[HSE06] orthorhombic SnSe (space group #62): calculated band gap = 0.47 eV; vs measured: band gap = 0.9 eV (orthorhombic GeS type)
[strained cells' levels (r²SCAN, without spin-orbit coupling)] V₂O₅ (space group #85), temperature: 900, bands: hse06, carriers: electrons, doping: 19: electrons' deformation potential = 1.4 eV
[HSE06] BeSiS₃ (space group #20), temperature: 300: lattice thermal conductivity along c at 300 K by the Boltzmann equation in HSE06 = 27.37 W/(m K)
[HSE06, on the structure from r²SCAN+U] Na₁₀Cu₅Ti₄GeO₂₀ (space group #12): electronic permittivity = 3.95
[r²SCAN+rVV10 with independent particles and HSE06's gap, at 589 nm] Ba₂ZnTeO₆ (space group #166): birefringence at 589 nm, if that lies below the direct gap = 0.004, refractive index at 589 nm, if that lies below the direct gap = 1.98
[HSE06+D3] H₂O (space group #20): calculated band gap = 6.89 eV; vs measured: H2O (ice, P63/mmc): optical gap = 7.4 eV (ultraviolet absorption edge)
[r²SCAN+rVV10] Cs₂ZnSnTe₄ (space group #9): net moment = 0.00 μB/atom
[r²SCAN's bands with HSE06's correction to the gap (with spin-orbit coupling)] sulvanite-type Cu₃TaTe₄, temperature: 600, carriers: electrons, doping: 19: calculated band gap with spin-orbit coupling = 1.68 eV